- Ga2InPAs2 (space group Imm2): GGA-PBEsol formation energy per atom -0.28 eV per atom
- B3N2As (space group P3m1): GFN1-xTB (tight binding) (remark: without LO-TO splitting) highest Γ-point phonon frequency 1020 cm⁻¹
- Ni3Mo (space group Pmmm): MACE-MPA-0 (machine-learned potential) cell volume per atom 12.1 Å^3/atom; vs measured: Ni3Mo (Pmmn): volume 11.90 Å³/atom (diffraction)
- Sn2Pt2Ba (space group I4/mmm): RPA@r²SCAN formation energy per atom -0.74 eV per atom
- Li2Al2SeS3 (space group C2): optB88-vdW calculated energy gap 3.44 eV
- wurtzite cadmium selenide (space group P63mc): HSE06 calculated energy gap 1.57 eV; vs measured: band gap 1.7 eV (bulk)
- Sr3Hf2TiPt6 (space group Cmmm): r²SCAN calculated energy gap 0.00 eV
- Zn2CdBeTe4 (space group R3m): MACE-MPA-0 (machine-learned potential) wavenumber of the lowest-lying optical phonon at the Brillouin zone centre (negative if imaginary) 26.93 cm⁻¹
- PdRhIn2 (space group Fm-3m): GGA-PBEsol (remark: without LO-TO splitting) highest Γ-point phonon frequency 161 cm⁻¹
- lithium hydrogen selenide (space group R3m): GGA-PBEsol theoretical density 3.193 g/cm^3, mean nearest-neighbour distance 1.820 Å, unit-cell edge length a 4.218 Å, lattice constant c 8.799 Å, avg. NN distance at the Li site (3 neighbors) 2.473 Å
- LaRu2SiAs (space group I4mm), +0.5% biaxial strain in the (001) plane: r²SCAN wavenumber of the lowest-lying optical phonon at the Brillouin zone centre (negative if imaginary) 113.1 cm⁻¹
- Ga2Na2SSe3 (space group C2): SevenNet-0 (machine-learned potential) wavenumber of the lowest-lying optical phonon at the Brillouin zone centre (negative if imaginary) 46.29 cm⁻¹
- InCd2AgS4 (space group I-42m), at 3 GPa: r²SCAN+rVV10 cell volume per atom 23.6 Å^3/atom
- TaZrTiSe6 (space group P3m1), +1.5% biaxial strain in the (0001) plane, other dimensions held: rVV10 calculated energy gap 0.00 eV
- Rh6BaSi4 (space group P-6m2): SOGGA density of states within about 0.4 eV of the Fermi energy 0.358 states/eV per atom
- AuSr2As (space group Fm-3m): HSE06 calculated energy gap 0.80 eV